DFT results

With PET-OMat-S (machine-learned potential), we obtain for MgHg3SeTe3 [R3m] a V/N of 35 A^3/atom.
As measured, BP (F-43m) has a highest zone-centre phonon of 794 cm⁻¹ (zinc blende, 300 K, Raman scattering). With PET-MAD-S 1.6 (machine-learned potential), we obtain for zinc-blende boron phosphide (remark: without LO-TO splitting) a highest Γ-point phonon frequency of 804 cm⁻¹.
Calculations on PtAg2CuAl4 [P3m1] with LDA (VWN) yield a DOS near EF (about ±0.2 eV) of 0.182 states/eV per atom.
Calculations on TlLi2PO4 [I-42m, no. 121] with DFT-HSE06 yield a V/N of 13 A^3/atom.